{"compound": "Na2GeO3", "space_group": "Cmc2_1, orthorhombic", "expt.": "volume 13.83 Å³/atom (diffraction)", "method": "DFT (r2SCAN)", "average volume per atom [Å3/atom]": 13.7}